DFT results

- Cu4Au2O7 (space group C2): r2SCAN calculated band gap 0.00 eV
- Ti4Fe2SiP2 (space group Amm2): PBE calculated band gap 0.00 eV
- AuW2S4Br (space group Pmc21): r²SCAN+rVV10 calculated band gap 1.41 eV
- MgSe (magnesium selenide) (space group I-43m): HSE06 calculated band gap 3.70 eV [measured: MgSe (zinc blende, F-43m): band gap = 4.05 eV (300 K)]
- LaSiBO5 (space group P3121): DD-r²SCANH with spin-orbit coupling calculated band gap 8.80 eV
- Cs3Bi2Br9 (cesium bismuth bromide) (space group P-3m1): HSE06 with spin-orbit coupling calculated band gap 2.24 eV [measured: optical gap = 2.6 eV (trigonal layered perovskite derivative, powder, UV-vis diffuse reflectance)]
- K5Fe3Cl12 (space group Fmm2): r²SCAN+U+rVV10 calculated band gap 1.34 eV
- YRh2Ge2 (space group I4/mmm): r2SCAN calculated band gap 0.00 eV